Calculations on red bronze KMo₃O₉ (C2/m, #12) with PBE0 yield an E_f of -2.0 eV/atom.

Calculations on calcium magnesium silicide (CaMgSi) (Pnma, #62) with HSE06+D3 yield an E_f of -0.5 eV/atom.

Calculations on Fe2GeO4 (Fd-3m) with PBE0 yield an E_f of -1.7 eV/atom.

With BLYP, we obtain for NbRh3 (Pm-3m) an E_f of -0.5 eV/atom.

With r²SCAN+D3, we obtain for Fe2VSn (Fm-3m) an E_f of 0.0 eV/atom.

With LDA, we obtain for La₄FeSb₂Se₁₀ (Pbcm, #57) an E_f of -1.3 eV/atom.

Calculations on coloradoite (mercury telluride) with B3LYP yield an E_f of -0.2 eV/atom. In the lab, it shows a formation enthalpy of -33.9 kJ/mol (298 K).

Calculations on Cr7C3 (Pnma) with PET-OMat (a learned potential that was trained on PBE), at its own relaxed structure and not DFT's yield an E_f of -0.1 eV/atom. In the lab, it shows a formation enthalpy of -149.2 kJ/mol (298 K, adiabatic oxygen combustion calorimetry).

Calculations on Pb₃Bi(PO₄)₃ (Cc, #9) with r2SCAN yield an E_f of -2.1 eV/atom.

Calculations on C15 HfZn2 (Fd-3m) with revTPSS yield an E_f of -0.3 eV/atom.

With HSE06+D3, we obtain for CuB2O4 (I-42d) an E_f of -2.1 eV/atom.

With revPBE+D3, we obtain for silicon tetraiodide (SiI₄) (Pa-3, #205) an E_f of -0.3 eV/atom. In experiments on it, the formation enthalpy is -189.5 kJ/mol (298 K).